Benchmark for trigonal Na4UO2(CO3)3

### Volume
| source | value | notes |
|---|---|---|
| r2SCAN | 12.66 Å³/atom | calculated |
| experiment | 12.74 Å³/atom | 293 K, diffraction |
| experiment | 12.75 Å³/atom | diffraction |